Q: What does r2SCAN meta-GGA give for Li4GaGe in P6/mmm?
A: The average volume per atom is 14.8 A^3/atom.

Q: What does r2SCAN meta-GGA give for Be15 Mg1 P32 Sn16 in P4̄?
A: The average volume per atom is 20.2 A^3/atom.

Q: What does r²SCANh give for HgZn7Ge8Te8O48 in P312?
A: The average volume per atom is 10.9 A^3/atom.

Q: What does r²SCAN+D4 give for As7 S48 Sb24 Y1 in Cm?
A: The average volume per atom is 24.2 A^3/atom.

Task: estimate the r²SCAN+rVV10 result for Mg2 Se4 Sn1 in I4̄.
Answer: average volume per atom 27.5 A^3/atom

Q: What does HSEsol give for Ga2 O6 Sr3 in R3̄c?
A: The average volume per atom is 15.7 A^3/atom.

Q: What does r2SCAN meta-GGA give for KErW2O8 in C2/c?
A: The average volume per atom is 12.9 A^3/atom.

Task: estimate the rev-vdW-DF2 result for InGaS3 in Cmc21.
Answer: average volume per atom 22.6 A^3/atom

Task: estimate the r2SCAN meta-GGA result for La6PtAg5 in Cmmm.
Answer: average volume per atom 27.1 A^3/atom

Task: estimate the r2SCAN meta-GGA result for La1 O1 Pb1 in P4/nmm.
Answer: average volume per atom 24.3 A^3/atom

Task: estimate the r2SCAN meta-GGA result for Cu3 I1 O4 in Fm3̄m.
Answer: average volume per atom 12.5 A^3/atom

Q: What does r2SCAN meta-GGA give for Ti2FeIrSb2 in I-42d?
A: The average volume per atom is 18.5 A^3/atom.

Measurements on Al2 Ba1 Te4 (P4/nbm) find a volume of 34.77 Å³/atom (diffraction).
Task: estimate the HSE06+D3 result for Al2 Ba1 Te4 in P4/nbm.
Answer: average volume per atom 32.8 A^3/atom

Task: estimate the r2SCAN meta-GGA result for Mo12 Nb1 O48 Sc7 in P1.
Answer: average volume per atom 18.2 A^3/atom

Task: estimate the r²SCANh result for PbMg26Se27 in Fm-3m.
Answer: average volume per atom 20.8 A^3/atom

Experiment gives Tl2O3 (Ia-3) a volume of 14.61 Å³/atom (diffraction).
Q: What does r2SCAN meta-GGA give for bixbyite-type dithallium trioxide?
A: The average volume per atom is 14.9 A^3/atom.

Task: estimate the r2SCAN meta-GGA result for Hf1 In2 Zr9 in Amm2.
Answer: average volume per atom 22.9 A^3/atom

Q: What does r2SCAN meta-GGA give for B1 Hg2 Ir2 in Cmcm?
A: The average volume per atom is 15.2 A^3/atom.

Q: What does r2SCAN meta-GGA give for Bi1 In1 Ti6 in Pm3̄?
A: The average volume per atom is 18.7 A^3/atom.

Task: estimate the r2SCAN meta-GGA result for LiMn2N3 in Cmc21.
Answer: average volume per atom 10.8 A^3/atom

Q: What does HSE06 hybrid DFT give for In1 Mg3 O36 V16 in P1?
A: The average volume per atom is 11.7 A^3/atom.

Q: What does r2SCAN meta-GGA give for Mo1 O6 W1 in Amm2?
A: The average volume per atom is 14.1 A^3/atom.

Experimentally, Co1 Pu3 (Cmcm) has a volume of 21.98 Å³/atom (diffraction).
Task: estimate the r2SCAN meta-GGA result for Co1 Pu3 in Cmcm.
Answer: average volume per atom 23.5 A^3/atom

Task: estimate the r2SCAN meta-GGA result for Al1 As1 S1 Zn1 in R3m.
Answer: average volume per atom 21.6 A^3/atom